vdW-DF2 predicts that AlYLaMg in P-43m has an average volume per atom of 28 Å^3/atom. HSE06 predicts that TaSiGe in P3112 has an average volume per atom of 15 Å^3/atom. PET-MAD-S 1.6 (machine-learned potential) gives PbCu4SiS4Se2 in Cm an average volume per atom of 20 Å^3/atom. r2SCAN gives Pb5Ge2Sn3 in Imm2 an average volume per atom of 36 Å^3/atom. rSCAN gives cadmium metagermanate in R-3c an average volume per atom of 10 Å^3/atom. In experiments on CdGeO3 (C2/c), the volume is 12.98 Å³/atom (diffraction). HSE06 gives Mo2V3NbSi2 in Pmm2 (uniaxially strained by +0.5% along [010]) an average volume per atom of 14 Å^3/atom. MACE-MPA-0 (machine-learned potential) predicts that Ga2AlCo2 in P-3m1 has an average volume per atom of 14 Å^3/atom. r2SCAN+rVV10+SOC predicts that C8H8Cl4 in P21/c has an average volume per atom of 12 Å^3/atom.